Computed values

HSE06 hybrid DFT gives MoAs2 (molybdenum diarsenide) (space group C2/m) (-0.8% biaxial strain in the (001) plane) an average volume per atom of 16.3 Å³ per atom. Experiment gives unstrained MoAs2 (C2) a volume of 16.77 Å³/atom (diffraction). SevenNet-0 (machine-learned potential) predicts that BeHgCdO3 (beryllium mercury cadmium oxide) (space group Imm2) (remark: without LO-TO splitting) has a highest Γ-point phonon frequency of 672 1/cm.